We ran hybrid DFT (HSE06) on tetragonal intermetallic Ti4AuAg (P4/mmm) (remark: doubtful: it includes the strain energy of another functional's geometry) and found that its formation energy is -0.20 eV/atom.

We ran DFT (r2SCAN) on monoclinic Cs2I2S5O (Cm) and found that its formation energy is -0.28 eV/atom.

We ran r2SCAN+D3(BJ) on tetragonal AuCuIn2Se4 (gold copper indium selenide) (I-4) and found that its formation energy is -0.44 eV/atom.

When Ni2CuGa (P4/mmm) is calculated with DFT (r2SCAN), the formation energy is -0.26 eV/atom.

We ran r2SCAN+SOC on ScGaN2 (R3m) (remark: doubtful: it includes the strain energy of another functional's geometry) and found that its formation energy is -1.19 eV/atom.

We ran hybrid DFT (HSE06) on ScAlPAs (Cc) and found that its formation energy is -0.85 eV/atom.

We ran DFT-PBEsol on monoclinic intermetallic Co4CuAgAl4 (Pm) and found that its formation energy is -0.09 eV/atom.

When rhombohedral CaMgTe2 (calcium magnesium telluride) (R-3m) is calculated with hybrid DFT (HSE06), the formation energy is -1.38 eV/atom.

We ran DFT (LDA) on hexagonal AuZn2Ge (gold zinc germanide) (P6_3/mmc) (remark: doubtful: it includes the strain energy of another functional's geometry) and found that its formation energy is 0.15 eV/atom.

When cubic Ni2As (nickel arsenide) (Fm-3m) is calculated with MACE-MPA-0 (machine-learned potential), the formation energy is -0.23 eV/atom.

We ran SCAN+rVV10 on Ti3AsN (P63/mmc) and found that its formation energy is -1.05 eV/atom.

In the lab, TiNi2Sn (Fm-3m) shows a formation enthalpy of -0.485 eV/atom (298 K, direct reaction calorimetry). When cubic intermetallic TiNi2Sn (Fm-3m) is calculated with PET-OMat-S (machine-learned potential), the formation energy is -0.45 eV/atom.

When LaAuGa6 (P4/mmm) is calculated with DFT-PBEsol, the formation energy is -0.46 eV/atom.

When triclinic In6AsP3Sb2 (P1) is calculated with DFT-PBEsol, the formation energy is -0.14 eV/atom.

We ran MACE-MPA-0 (machine-learned potential) on Mg2RuAl (P63/mmc) and found that its formation energy is -0.25 eV/atom.

When Y2Au2Ga (Cmmm) is calculated with optPBE-vdW, the formation energy is -0.78 eV/atom.